Compound  Symmetry  System  Functional  Remark  Result  measured
calcium magnesium sulfide CaMgS2  -  film, in (001) orientation,, thickness ≈ 8 Å, indices referred to the ordered cell, Cd substituted for the outermost Mg  HSE  -  VBM depth below vacuum 5.74 eV  -
barium tin telluride Ba2SnTe3  P-3m1, no. 164  neutral Li in an interstitial position, 24-atom supercell, referenced to the pure elements  SCAN  doubtful: it includes the strain energy of another functional's geometry  formation energy E_f -0.12 eV  -
UBa2Na2O2S4  P-1, no. 2  Li dopant on a Na site, site fraction 1/8  HSE  doubtful: this method may have relaxed the cell to another structure than the given one  calculated maximum gap around the Fermi energy 2.730 eV; calculated HOMO-LUMO gap 2.730 eV  -
dysprosium iridium ruthenium silicide Dy2IrRu3Si4  C222, no. 21  -  GGA-PBEsol  -  volume 16.2 Å^3/atom  -
ordered Zr0.5Ti1.5Ru  P4/mmm, no. 123  W dopant on a Ti site (13-fold site), site fraction 1/12  optB88-vdW  doubtful: it includes the strain energy of another functional's geometry  substitution energy 0.93 eV  -
MnCo4  I4/m  -  GGA-PBEsol  doubtful  near-Fermi-level density of states (DOS, window half-width ≈ 0.2 eV) 1.347 states/eV per atom; DOS spin polarization near EF -28.66 %; highest spin magnetic moment among all atomic sites 1.821 μ_B  -
tantalum manganese germanide TaMnGe  P-62m, no. 189  Zr dopant on a Ta site, site fraction 1/9  r²SCAN  -  near-Fermi-level density of states (DOS, window half-width ≈ 0.4 eV) 0.647 states/eV per atom; DOS spin polarization near EF -22.39 %; total spin magnetic moment of the cell 24.98 μ_B; highest spin magnetic moment among all atomic sites 3.131 μ_B  -
ordered Cs0.5Rb0.5NpCuS3  Amm2, no. 38  -  DFT-LDA  -  near-Fermi-level density of states (DOS, window half-width ≈ 0.4 eV) 1.086 states/eV per atom; DOS spin polarization near EF 99.94 %; highest spin magnetic moment among all atomic sites 3.154 μ_B  -
intermetallic Ni3Sn(100) surface  I4/mmm, no. 139  t_film = 3.8 Å  r²SCAN  -  electron work function 4.62 eV  -
Ti2Sn2AuAg3Te8  C2, no. 5  -  PET-MAD-S 1.6 (machine-learned potential)  -  highest Γ-point phonon frequency of the simulation cell 277.4 cm-1; excess enthalpy over a mechanical mixture of Fmm2 Ag2SnTiTe4 and Fmm2 Au2SnTiTe4 0.374 meV atom⁻¹  -
Mg3Ag4Al  I4/mmm  Au substituting for Mg (14-fold site), 16.7% Au  SOGGA  -  near-Fermi-level density of states (DOS, window half-width ≈ 0.4 eV) 0.272 states/eV per atom  -
CrRh3  Pm-3m  (311) surface, 4.5 Å film  GGA-PBEsol  -  near-Fermi-level density of states (DOS, window half-width ≈ 0.2 eV) 1.225 states/eV per atom; DOS spin polarization near EF 20.04 %; highest spin magnetic moment among all atomic sites 0.917 μ_B  -
Zr2Al3  Fdd2  -  N12  doubtful: it includes the strain energy of another functional's geometry  ΔHf -0.53 eV/atom  formation enthalpy -298 kJ/mol (orthorhombic Al3Zr2 type (oF40), 298 K, solution calorimetry in liquid Al)
intermetallic MgCdCu3Ga  P63mc, no. 186  -  GGA-PBEsol  -  ΔHf -0.19 eV/atom  -
ordered Sn0.5Si1.5GeC(11-20) surface  P3m1, no. 156  t_film = 7.2 Å  r²SCAN  -  electron affinity χ 4.48 eV  -
cesium silver bismuth chloride CsAgBiCl6  C2, no. 5  -  GGA-PBEsol  doubtful: the average over energy may be far from the value at the Fermi level itself, and can even change the other way  near-Fermi-level density of states (DOS, window half-width ≈ 0.2 eV) 0.598 states/eV per atom  -